Computed values

MoSeS (C2/m) (+2% biaxial strain in the (100) plane) was studied in r2SCAN+D3(BJ), where its longest Mo–neighbour distance in the first coordination sphere equals 2.544 Å and its strain perpendicular to the (100) plane equals -0.813 %. Within LAK, La2AgPbSb4 (P-4m2) is found to have a volume of 31.3 Å^3/atom. tetragonal Rb6BiAs (P4/mmm) (at 6 GPa) was studied in HSE06+D3(BJ), where its calculated bandgap energy equals 1.62 eV. When unstrained BaMnSb2 (I4/mmm) is measured, the volume is 31.22 Å³/atom (diffraction). BaMnSb2 (I4/mmm) (-2.4% biaxial strain in the (100) plane) was studied in PBEsol, where its volume equals 27.9 Å^3/atom. orthorhombic ZrV2N3 (Immm) was studied in PBE, where its near-Fermi-level density of states (DOS, window half-width ≈ 0.2 eV) equals 0.723 states/eV per atom. In the lab, NiPt (disordered, Fm-3m) shows a saturation moment per atom of 0.25 μB (disordered, vibrating sample magnetometer). Within r2SCAN, NiPt (R-3m) is found to have a net magnetic moment μ of 0.55 Bohr magnetons per atom. orthorhombic MnFePtNi9 (Amm2) was studied in PBE, where its near-Fermi-level density of states (DOS, window half-width ≈ 0.4 eV) equals 1.139 states/eV per atom, its spin polarisation in the vicinity of the Fermi level equals -36.50 % and its maximum site-projected spin moment equals 3.253 μB. tetragonal SrTiO3 (I4/mcm) was studied in PBEsol (remark: doubtful), where its lowest optical phonon frequency at Γ (imaginary shown as negative) equals -48.10 1/cm. Measurements on Ba2LaRuO6 (P-1) at ambient pressure find a volume of 15.59 Å³/atom (diffraction). Within MACE-MPA-0 (machine-learned potential), triclinic Ba2LaRuO6 (P-1) (at 5 GPa) is found to have a volume of 15.5 Å^3/atom. orthorhombic TaRuIrCo (Pmmm) was studied in PBE, where its volume equals 14.0 Å^3/atom. β-Mg3As2 (ε_biax = +2% in the (10-10) plane, all other strains zero) was studied in revTPSS, where its harmonic mean of the directional hole effective masses equals 0.181 mₑ, its strain energy per atom equals 6.367 meV atom⁻¹ and its mean in-plane stress σ∥ (positive = tensile) equals 2.308 GPa. Within PBE, orthorhombic Ni3Ag (Cmmm) is found to have a volume of 12.7 Å^3/atom.